1. Al2GaSb3 in Imm2: GLLB-SC theoretical minimum vertical band gap 1.650 eV
2. ilmenite-type magnesium metasilicate, (11-20) slab, 9.6 Å thick layer: HSE06@PBE theoretical minimum vertical band gap 5.284 eV; vs expt.: bulk MgSiO3 (enstatite, Pbca): band gap = 8.8 eV (300 K, normal-incidence specular reflectance)
3. ordered Cd0.5Mg0.5S in P3m1, (11-20) slab, 8.2 Å thick layer: HSE06@PBE theoretical minimum vertical band gap 3.498 eV
4. CsI in Fm-3m: HSE06@PBE theoretical minimum vertical band gap 4.934 eV; vs expt.: CsI (Pm-3m): band gap = 6.2 eV
5. SnZr2SiO8 in I-4m2, (100) slab, 10.2 Å thick layer: HSE06@PBE theoretical minimum vertical band gap 4.457 eV
6. chalcopyrite CuGaSe2 in I-42d: r²SCAN+D3(BJ) theoretical minimum vertical band gap 0.519 eV; vs expt.: band gap = 1.72 eV (chalcopyrite)
7. wurtzite mercury(II) telluride in P63mc, (10-10) slab, 4.0 Å thick layer: GGA-PBEsol theoretical minimum vertical band gap 1.010 eV; vs expt.: bulk HgTe (F-43m): band gap = 0.0 eV (300 K)
8. In2O3 (diindium trioxide) in P3121, (0001) slab, 9.8 Å thick layer: AM05 theoretical minimum vertical band gap 0.496 eV; vs expt.: bulk In2O3 (Ia-3): optical gap = 3.7 eV (roughly, the onset of strong absorption, above a weak onset, at an unstated temperature)
9. Sb2Se2Te in R3m: optB88-vdW theoretical minimum vertical band gap 0.287 eV
10. Ca2NH (dicalcium nitride hydride) in P-3m1, (11-20) slab, 10.4 Å thick layer: LDA theoretical minimum vertical band gap 1.099 eV
11. BN (boron nitride), (110) surface slab, around 8 Å in thickness: PBE0@PBE theoretical minimum vertical band gap 5.341 eV
12. PtTiSi in Pnma, (010) slab, 3.8 Å thick layer: HSE theoretical minimum vertical band gap 0.224 eV
13. matlockite (PbFCl) in P4/nmm, (100) slab, 8.1 Å thick layer: PBE+SOC theoretical minimum vertical band gap 3.525 eV; vs expt.: bulk PbFCl (P4/nmm): band gap = 5.2 eV (single crystal, reflection spectroscopy)
14. monoclinic caustic soda, (010) slab, 5.1 Å thick layer: PBE+D3 theoretical minimum vertical band gap 2.708 eV
15. TiHfAs2Br2 in Pm: r²SCAN theoretical minimum vertical band gap 1.236 eV
16. ZrO2, (001) film, about 8 Å thick: r²SCAN theoretical minimum vertical band gap 3.564 eV
17. InSc2N3 in P-3m1: SCAN theoretical minimum vertical band gap 2.508 eV
18. wolframite-type scandium orthotantalate, (001) slab, 7.6 Å thick layer: HSE03 theoretical minimum vertical band gap 4.235 eV
19. SnHfO4 in Cmmm: HSE theoretical minimum vertical band gap 3.829 eV
20. ThOS (thorium oxide sulfide) in P4/nmm: HSE theoretical minimum vertical band gap 2.071 eV; vs expt.: band gap = 2.22 eV (single crystal, single-crystal optical absorption)
21. Sn2Si3C2Ge3 in R3m, (11-20) slab, 3.7 Å thick layer: vdW-DF-C09 theoretical minimum vertical band gap 0.426 eV
22. ordered Ga0.5Al0.5As in P3m1, (11-20) slab, 4.0 Å thick layer: HSE theoretical minimum vertical band gap 2.636 eV
23. 2H-stannic sulfide in P-3m1, ultrathin sheet, 5-layer-thick film: HSE06@PBE theoretical minimum vertical band gap 2.453 eV; vs expt.: bulk SnS2 (P-3m1): smallest direct gap = 2.88 eV (optical measurement)
24. β-gallium monoselenide in P63/mmc, ultrathin sheet, 4-layer-thick film: PBE+D3(BJ) theoretical minimum vertical band gap 1.198 eV; vs expt.: bulk GaSe (P63/mmc): smallest direct gap = 1.97 eV (powder, diffuse reflectance)
25. wurtzite ZnTe in P63mc: HSE06@PBE theoretical minimum vertical band gap 2.252 eV; vs expt.: ZnTe (P63mc): band gap = 2.3 eV (nanostructure, micro-photoluminescence of single nanowires at room temperature)
26. wurtzite aluminium arsenide in P63mc, (10-10) slab, 14.0 Å thick layer: PBE+D3(BJ)+SOC theoretical minimum vertical band gap 1.617 eV; vs expt.: bulk AlAs (F-43m): smallest direct gap = 3.1 eV
27. PtHfS4 in P2/m: PBE0@PBE theoretical minimum vertical band gap 2.437 eV
28. ordered Sn0.5Ge0.5O2 in I41md, (110) slab, 9.2 Å thick layer: HSE06@PBE theoretical minimum vertical band gap 3.377 eV
29. SnGe2SeTe2 in P3m1: HSE06@PBE theoretical minimum vertical band gap 0.825 eV
30. GeSiO4 in P21/c, (010) surface, 4.3 Å film: LDA theoretical minimum vertical band gap 3.069 eV
31. Tl4V2O7 (thallium pyrovanadate) in P-3m1: HSE03 theoretical minimum vertical band gap 3.280 eV
32. rock-salt yttrium(III) nitride in Fm-3m, (001) slab, 12.3 Å thick layer: HSE06@PBE theoretical minimum vertical band gap 1.349 eV; vs expt.: bulk YN (Fm-3m): smallest direct gap = 1.45 eV (powder, optical absorption edge)